DFT results

Nb2Tl in No. 139
functional: DFT (PBEsol)
lowest optical phonon at the zone centre (negative if imaginary): 128.9 cm⁻¹

GeNiPdSi in No. 26
functional: DFT (r2SCAN)
volume: 14.0 Å³/atom

Ti3Mo in Cmcm
functional: PET-OMAD-S (machine-learned potential)
remark: without LO-TO splitting
top optical phonon: 253 cm-1

Al3InN4 in No. 156, in the GaAl3N4 lattice
functional: evGW0@PBEsol
calculated smallest direct gap: 3.171 eV

AlMnNiW in No. 216
functional: DFT (PBEsol)
calculated band gap: 0.00 eV

K5P2Rb in No. 156
functional: hybrid DFT (HSE06)
energy of formation: -0.22 eV/atom

CdCu2GeSeTe3 in No. 8, under biaxial strain of -1.5% in the (001) plane
functional: MACE-MPA-0 (machine-learned potential)
energy relative to the unstrained cell: 2.034 meV/atom
mean in-plane stress, positive in tension: -0.765 GPa

MoRu2 in No. 194
functional: DFT (PBEsol)
density of states within about 0.2 eV of the Fermi level: 0.932 states/eV per atom
Drude plasma energy (mean over directions): 6.902 eV
Drude plasma energy (in the basal plane): 7.110 eV
Drude plasma energy (along c): 6.468 eV
resistivity times mean free path, ρλ (mean over directions): 5.912 10⁻¹⁶ Ω m²
resistivity times mean free path, ρλ (in the basal plane): 5.523 10⁻¹⁶ Ω m²

B1 OZn, +1.5% uniaxial strain parallel to [001]
functional: PET-OMat-S+D3(BJ) (machine-learned potential)
mean lattice thermal conductivity at 300 K: 7.248 W/(m K)
lattice thermal conductivity across the c axis at 300 K: 7.679 W/(m K)
lattice thermal conductivity along the c axis at 300 K: 6.387 W/(m K)
mean lattice thermal conductivity at 300 K with a single isotope of each element: 7.325 W/(m K)
experiment: unstrained OZn (P63mc): thermal conductivity 0.6 W/(cm K), thermal conductivity 42 W/(m K) (in the basal plane, 295 K, time-domain thermoreflectance), thermal conductivity 54 W/(m K) (single crystal, along c, 300 K)

H4Lu2S2Sr in No. 139, uniaxial ε_[100] = +1%, ε_⊥ = 0
functional: hybrid DFT (HSE06)
lowest optical phonon at the zone centre (negative if imaginary): 68.76 cm⁻¹

NiPb2Pt in No. 164
functional: SevenNet-0 (machine-learned potential)
shear modulus (Hill average): 27.09 GPa
Young's modulus (Hill average): 73.95 GPa
elastic constant C11: 121.2 GPa
elastic constant C12: 74.78 GPa
elastic constant C13: 74.32 GPa
elastic constant C33: 132.4 GPa

Co3Mo in No. 194, in the MoRh3 lattice
functional: PET-OMat-S (machine-learned potential)
lowest optical phonon at the zone centre (negative if imaginary): 16.22 cm⁻¹